DFT results

compound, theory, volume [Å³/atom], expt.
TlSe-type TlInTe2, r²SCAN, 34.1, volume = 32.28 Å³/atom (diffraction)